With GLLB-SC, we obtain for Ba3ZrTi2O9 (space group No. 25) (at a pressure of 8 GPa) a theoretical VBM–CBM gap of 4.28 eV. With DFT-HSE06, we obtain for V2S2SeTe (space group P3m1) a theoretical VBM–CBM gap of 0.00 eV. Calculations on FeTeS (space group No. 14) with DFT-PBEsol yield a theoretical VBM–CBM gap of 0.00 eV. With optB88-vdW, we obtain for RbBr (space group No. 221) (+2% equibiaxial strain in (001), other strain components zero) a theoretical VBM–CBM gap of 3.96 eV. As measured, unstrained RbBr (NaCl structure, Fm-3m) has a band gap of 7.51 eV. With rev-vdW-DF2, we obtain for CuO (space group Cmce) (+2.4% biaxial strain in the (001) plane) a theoretical VBM–CBM gap of 0.00 eV. With DFT-PBE, we obtain for WFe2Al (space group I4/mmm) a theoretical VBM–CBM gap of 0.00 eV. With DFT-PBE, we obtain for MgZn3O4 (space group No. 166) a theoretical VBM–CBM gap of 1.43 eV. When MgZn3O4 (alloy, P63mc) is measured, the band gap is 3.83 eV (film, optical absorption). With DFT-PBE, we obtain for SnGeO4 (space group No. 65) a theoretical VBM–CBM gap of 1.02 eV. Calculations on Al2PAs (space group No. 160) with DFT-PBE yield a theoretical VBM–CBM gap of 1.42 eV. Calculations on ScB2N3 (space group No. 42) with LAK yield a theoretical VBM–CBM gap of 1.37 eV. Calculations on a two-dimensional crystal of In5GaSe6 (+2.4% equibiaxial in-plane strain) with DFT-PBE yield a theoretical VBM–CBM gap of 1.06 eV. Calculations on InPO4 (space group No. 62) (under uniaxial strain of +1.2% in the [010] direction) with PBE0@PBE yield a theoretical VBM–CBM gap of 5.60 eV. As measured, unstrained InPO4 (orthorhombic, Cmcm) has a band gap of 4.5 eV.